When InAlPSb (space group Pmm2) (+2% biaxial strain in the (001) plane) is calculated with DFT-r2SCAN (remark: without LO-TO splitting), the highest zone-center phonon frequency is 345 cm⁻¹.
We ran SevenNet-l3i5 (machine-learned potential) on lead aluminum titanium oxide (PbAl₂TiO₆) (space group I4̄2m, no. 121) (remark: without LO-TO splitting) and found that its highest zone-center phonon frequency is 758 cm⁻¹.
As measured, unstrained AlAs (zinc blende, F-43m) has a highest zone-centre phonon of 363 cm⁻¹ (Raman). When wurtzite AlAs (space group P63mc) (+3.6% biaxial strain in the (10-10) plane) is calculated with DFT-PBEsol (remark: without LO-TO splitting), the highest zone-center phonon frequency is 342 cm⁻¹.
Experiment gives GaN (F-43m) a highest zone-centre phonon of 552 cm⁻¹. We ran DFT (LDA) on GaN (space group P-6m2) (remark: without LO-TO splitting) and found that its highest zone-center phonon frequency is 743 cm⁻¹.